{"formula": "VMoSi2C4", "sg": "P3m1", "xc": "DFT (PBEsol)", "remark": "doubtful", "ρ(300 K) [uOhm cm]": 268}
{"formula": "SrHg2As2", "sg": "R-3m, no. 166", "xc": "optB88-vdW", "frequency of the lowest Γ-point optical mode (negative values denote imaginary frequencies) [1/cm]": 31.66}
{"formula": "ordered Ge0.25Si0.75", "sg": "P2/m, no. 10", "case": "-0.5% biaxial strain in the (010) plane", "xc": "r2SCAN meta-GGA", "volume [A^3/atom]": 21}
{"formula": "L12 FePt3", "measured": "volume = 14.42 Å³/atom (diffraction)", "xc": "mBEEF", "remark": "not the ground state", "volume [A^3/atom]": 14}
{"formula": "Sc2ZrIn", "sg": "P4/mmm, no. 123", "case": "+2% biaxial strain in the (001) plane, other dimensions held", "xc": "PET-OMAD-S (machine-learned potential)", "remark": "doubtful: it relaxed to a cell whose proportions differ from the given one's by over 8%", "frequency of the lowest Γ-point optical mode (negative values denote imaginary frequencies) [1/cm]": 90.36}
{"formula": "MgCd2Hg3Te6", "sg": "P3m1", "xc": "PET-MAD-S 1.6+D3(BJ) (machine-learned potential)", "Hill-averaged shear modulus G_H [GPa]": 10.36, "Hill-averaged Young's modulus [GPa]": 28.62, "elastic constant C11 [GPa]": 59.05, "elastic constant C12 [GPa]": 33.13, "elastic constant C13 [GPa]": 28.92, "elastic constant C33 [GPa]": 62.23}
{"formula": "CoPtNi4", "sg": "P2/m, no. 10", "xc": "r2SCAN meta-GGA", "unit-cell parameter a [angstrom]": 3.587, "lattice parameter b [angstrom]": 3.583, "c-axis length [angstrom]": 5.660, "density [g/cm3]": 11.76, "⟨d_NN⟩ [angstrom]": 2.491, "average distance from Pt to its 12 nearest neighbors [angstrom]": 2.554}
{"formula": "ordered Ga0.25Al0.75Sb", "sg": "I-42m, no. 121", "xc": "HSE06@PBE", "computed energy band gap [eV]": 1.4}
{"formula": "guanajuatite (Bi2Se3)", "measured": "volume = 28.11 Å³/atom (diffraction)", "xc": "HSE06+D3(BJ)", "volume [A^3/atom]": 26}
{"formula": "Ag2In4Ni2Bi3Sb", "sg": "C2, no. 5", "xc": "HSE06 hybrid DFT", "computed energy band gap [eV]": 0.0}
{"formula": "HfZrNi2", "sg": "Amm2", "xc": "r2SCAN meta-GGA", "density [g/cm3]": 9.885, "⟨d_NN⟩ [angstrom]": 2.631, "unit-cell parameter a [angstrom]": 4.040, "lattice parameter b [angstrom]": 3.243, "c-axis length [angstrom]": 9.926, "Hf-site bond length averaged over the 7 nearest neighbours [angstrom]": 2.687}
{"formula": "CdI2-type PdTe2", "case": "-1% uniaxial strain along [11-20]", "xc": "rev-vdW-DF2", "frequency of the lowest Γ-point optical mode (negative values denote imaginary frequencies) [1/cm]": 78.09}
{"formula": "PbSnSeTe", "sg": "Amm2, no. 38", "case": "-1% biaxial strain in the (010) plane", "xc": "r2SCAN+rVV10", "strain energy per atom [meV atom⁻¹]": 1.166, "average in-plane stress (tensile positive) [GPa]": -0.605}
{"formula": "Ra2AsPH2", "sg": "Pm", "xc": "r2SCAN meta-GGA", "computed energy band gap [eV]": 1.2}
{"formula": "In6AlAs7", "sg": "R3m, no. 160", "xc": "PET-OMat-S (machine-learned potential)", "remark": "without LO-TO splitting", "top zone-centre optical mode [1/cm]": 338}
{"formula": "Sn3GeSi6", "sg": "R3m", "xc": "PET-OMat-S (machine-learned potential)", "frequency of the lowest Γ-point optical mode (negative values denote imaginary frequencies) [1/cm]": 40.14}
{"formula": "MgCdSn2P4", "sg": "I-4, no. 82", "xc": "r2SCAN meta-GGA", "m_h* (harmonic average over directions) [m0]": 0.269, "Hill-averaged shear modulus G_H [GPa]": 30.67, "Hill-averaged Young's modulus [GPa]": 79.40, "elastic constant C11 [GPa]": 91.24, "elastic constant C12 [GPa]": 50.44}
{"formula": "HfZr3P2", "sg": "I4mm", "xc": "r2SCAN meta-GGA", "frequency of the lowest Γ-point optical mode (negative values denote imaginary frequencies) [1/cm]": 97.97}
{"formula": "spinel CdAl2O4", "xc": "r2SCAN+D3(BJ)", "static dielectric constant ε_0": 9}
{"formula": "BeHg2Zn2Se5", "sg": "I-4m2, no. 119", "xc": "r2SCAN meta-GGA", "volume [A^3/atom]": 24}
{"formula": "K2SeI4", "sg": "I4/mmm", "case": "+2.25% shear strain between [001] and [110]", "xc": "r2SCAN meta-GGA", "frequency of the lowest Γ-point optical mode (negative values denote imaginary frequencies) [1/cm]": 31.22, "average high-frequency dielectric constant": 4.077, "mean long-wavelength refractive index": 2.019}
{"formula": "Co3CuAl2", "sg": "P4mm, no. 99", "case": "-3% biaxial strain in the (001) plane", "xc": "optB88-vdW", "near-Fermi-level density of states (DOS, window half-width ≈ 0.2 eV) [states/eV per atom]": 0.821, "spin polarization ratio near the Fermi energy [%]": -42.47, "largest atomic spin magnetic moment [Bohr magnetons]": 1.291, "strain energy per atom [meV atom⁻¹]": 9.918, "average in-plane stress (tensile positive) [GPa]": -4.247}
{"formula": "HfTaN", "sg": "Pmn21, no. 31", "xc": "HSE12s+SOC", "near-Fermi-level density of states (DOS, window half-width ≈ 0.2 eV) [states/eV per atom]": 0.166}
{"formula": "In2Al2N3As", "sg": "Pm, no. 6", "xc": "DFT-LDA", "volume [A^3/atom]": 15}